DFT results

[HSEsol] rhombohedral Bi2Te3 (space group R-3m): isotropic shear modulus = 18.6 GPa, isotropic Young's modulus = 45.9 GPa, isotropic Poisson's ratio = 0.235, elastic constant C11 = 73.5 GPa, elastic constant C12 = 19.8 GPa, elastic constant C13 = 17.7 GPa [experiment: shear modulus = 18 GPa (polycrystal, 300 K, resonant ultrasound), Young's modulus = 47 GPa (polycrystal, 300 K, resonant ultrasound), C11 = 68.47 GPa (single crystal, 300 K), C12 = 21.77 GPa (single crystal, 300 K), C13 = 27.04 GPa (single crystal, 300 K, sound velocity)]
[HSE06+D3] Li3NiCoMnO6 (space group C2) (remark: without LO-TO splitting): top optical phonon = 649 cm⁻¹
[r2SCAN+D4] KTaO3 (space group Pm-3m): calculated least direct gap = 3.27 eV [experiment: smallest direct gap = 4.15 eV (295 K, spectroscopic ellipsometry)]
[r2SCAN0] Y2Mo4O15 (space group P21/c): calculated least direct gap = 6.12 eV
[PBEsol] OsO4 (space group C2/c): calculated least direct gap = 3.57 eV
[r2SCAN+D4] PrNi5 (space group P6/mmm) (remark: 4f moments left out): net moment = 0.3 μB per atom
[vdW-DF2] bixbyite In2O3 (space group Ia-3): energy of formation = -1.7 eV per atom [experiment: formation enthalpy = -930.9 kJ/mol (298 K)]
[HSE06+D3] α-Fe: spin moment of Fe = 3.07 μB [experiment: ordered moment = 2.2 μB (for Fe, polarized neutron diffraction)]
[LC-ωPBE] NiO (space group Fm-3m), on the r2SCAN+U structure: calculated least direct gap = 10.13 eV [experiment: NiO (R-3m): band gap = 4.0 eV (powder, O K-edge x-ray emission and absorption)]
[rVV10] CeB4 (space group P4/mbm): net moment = 0.0 μB per atom
[QSGW] rutile MgF2, on the r2SCAN structure: calculated least direct gap = 14.87 eV [experiment: optical gap = 11.8 eV (single crystal)]
[PBE0] rhodochrosite (MnCO3) (space group R-3c): spin moment of Mn = 4.32 μB [experiment: ordered moment = 5 μB (calcite, for Mn)]
[PBE0] lacunar spinel GaNb4S8: net moment = 0.0 μB per atom
[G0W0@HSE06] ferroelectric LiTaO3, on the r2SCAN structure: calculated least direct gap = 6.30 eV [experiment: smallest direct gap = 4.9 eV (298 K)]
[PBE+D3] barite-type PbSO4 (remark: D3 may have made this false): lattice constant a = 8.572 Å, lattice constant b = 5.466 Å, lattice constant c = 7.060 Å [experiment: a = 8.48 Å (synchrotron powder XRD, on the paper's own axes)]
[rev-vdW-DF2] CoGa3 (space group P4_2/mnm): energy of formation = -0.2 eV per atom [experiment: formation enthalpy = -118 kJ/mol (give or take 0.023, by high-temperature direct synthesis calorimetry)]
[optB86b-vdW] KInS2 (space group C2/c): calculated band gap = 2.1 eV
[PBE+D3] CsBi4Te6 (space group C2/m): lattice constant a = 51.641 Å, lattice constant b = 4.382 Å, lattice constant c = 14.408 Å, cell angle β = 101.42 degrees [experiment: a = 51.92, b = 4.402, c = 14.512 Å (single crystal, 293 K, single-crystal X-ray diffraction, on the paper's own axes)]
[r2SCAN+D4] rock-salt VO (space group Fm-3m): longitudinal speed of sound = 7.51 km/s, transverse speed of sound = 4.18 km/s, Debye temperature = 620 K [experiment: Debye temperature = 614 K]
[AM05] rock-salt PbSe (space group Fm-3m): volume = 29 Å³ per atom [experiment: volume = 28.67 Å³/atom (298 K, diffraction)]
[r2SCANh] LuMnO3 (space group P63cm): energy of formation = -3.0 eV per atom
[LAK] tetragonal CsAuBr3 perovskite (space group I4/mmm): energy of formation = -1.1 eV per atom
[r2SCAN+D3] Yb2Ni12P7 (space group P-6): longitudinal speed of sound = 5.82 km/s, transverse speed of sound = 2.96 km/s, Debye temperature = 432 K
[PBEsol] KYbSiS4 (space group P2_1): lattice constant b = 6.415 Å, lattice constant c = 8.577 Å, cell angle β = 107.83 degrees [experiment: a = 6.316, b = 6.557, c = 8.571 Å (single crystal, 298 K, single-crystal X-ray diffraction, on the paper's own axes)]